Ge9Si7 (space group P3m1) was studied in HSE03 (remark: doubtful: the step to a band edge, which was taken from another method's bands, may not hold here), where its calculated band-gap energy equals 0.63 eV. trigonal ordered Sn0.25Si0.75C (space group No. 156) (under biaxial strain of -3% in the (0001) plane) was studied in GW (G0W0 from PBE), where its calculated band-gap energy equals 1.26 eV. Al5P3As2 (space group R3m) (+1.5% biaxial strain in the (0001) plane) was studied in DFT-PBEsol, where its calculated band-gap energy equals 1.30 eV. triclinic ordered LiAlSi0.5Ge1.5O6 (space group No. 1) (+1.6% [100] uniaxial strain) was studied in PBE+D3(BJ), where its calculated band-gap energy equals 3.59 eV. Within DFT (LDA), hexagonal indium bromide InBr3 (space group No. 176) is found to have a calculated band-gap energy of 1.84 eV. Within DFT-HSE06, a sheet of ordered Sn0.5Ge0.5Sb2Te4 (+1.6% in-plane uniaxial strain perpendicular to the shortest lattice vector, other dimensions fixed) (remark: doubtful: the k-points may have missed a band edge, or a crossing of bands) is found to have a calculated band-gap energy of 0.26 eV. hexagonal tungsten selenide WSe2 (space group No. 194) (at the lattice parameters of WS2) was studied in HSE06@PBE, where its calculated band-gap energy equals 1.02 eV. As measured, WSe2 (P63/mmc) has a band gap of 1.2 eV (n-type). MgZnO2 (space group Pmn21) was studied in PBE0, where its calculated band-gap energy equals 4.18 eV. As measured, Mg0.5Zn0.5O (alloy) has a band gap of 4.5 eV (film, metastable solid solution). Within DFT-PBEsol, tetragonal strontium aluminum phosphide SrAlP (space group No. 129) (at the lattice parameters of SrSnP) is found to have a calculated band-gap energy of 0.00 eV. trigonal ordered W0.5Mo0.5S1.5Se0.5 (space group No. 156) was studied in GW (G0W0 from LDA) (remark: doubtful), where its calculated band-gap energy equals 1.10 eV. Within optB86b-vdW, monoclinic ordered Si0.5Ge2.5N4 (space group No. 6) (+2.25% [010]/[001] shear strain) is found to have a calculated band-gap energy of 2.16 eV. Within rev-vdW-DF2, tetragonal SnSi2CGe2 (space group No. 119) (under biaxial strain of -0.8% in the (001) plane) is found to have a calculated band-gap energy of 0.00 eV. Within PBE0@PBE, W3MoS8 (space group P-6m2) is found to have a calculated band-gap energy of 2.09 eV. In experiments on Mo0.25W0.75S2 (alloy, P63/mmc), the optical gap is 1.9 eV (1 layer, reflectance contrast at room temperature). PtSe (space group P42/mmc) was studied in HSEsol, where its calculated band-gap energy equals 0.87 eV. Within PBE+D3, Zn3STe2 (space group Cm) (+3% biaxial strain in the (010) plane, other dimensions held) is found to have a calculated band-gap energy of 0.54 eV. orthorhombic cadmium titanium oxide CdTiO3 (space group No. 74) (at the lattice parameters of ZnTiO3) was studied in PBEsol+U, where its calculated band-gap energy equals 2.62 eV. As measured, unstrained CdTiO3 (Pnma) has a band gap of 2.8 eV (powder, diffuse reflectance). Within DFT-PBE, cubic BP is found to have a calculated band-gap energy of 1.24 eV. Experimentally, it has a band gap of 2.1 eV (zincblende, 300 K). Within DFT-PBEsol, V2CN (space group P-3m1) (+1% uniaxial strain along [0001]) is found to have a calculated band-gap energy of 0.00 eV. 2H-CuGaO2 (space group P63/mmc) was studied in DFT (LDA), where its calculated band-gap energy equals 0.84 eV. As measured, CuGaO2 (delafossite) has an optical gap of 3.6 eV (direct absorption edge). Mo4S5Se3 (space group P3m1) (+2% biaxial strain in the (0001) plane, other dimensions held) was studied in HSE06@PBE, where its calculated band-gap energy equals 0.72 eV. Ruddlesden–Popper Ba3Sn2O7 was studied in DFT-HSE06, where its calculated band-gap energy equals 3.16 eV. Within GLLB-SC, Na2ZnSiO4 (space group Pc) (-1.2% biaxial strain in the (001) plane) is found to have a calculated band-gap energy of 6.63 eV. Within HSE06@PBE, tetragonal cesium barium tin iodide Cs2BaSnI6 (space group No. 83) (at the lattice parameters of Cs2PbSnI6) is found to have a calculated band-gap energy of 2.00 eV. monoclinic Ta-W compound TaW6 (space group No. 12) (under biaxial strain of -3.6% in the (001) plane) was studied in DFT-PBEsol, where its calculated band-gap energy equals 0.00 eV.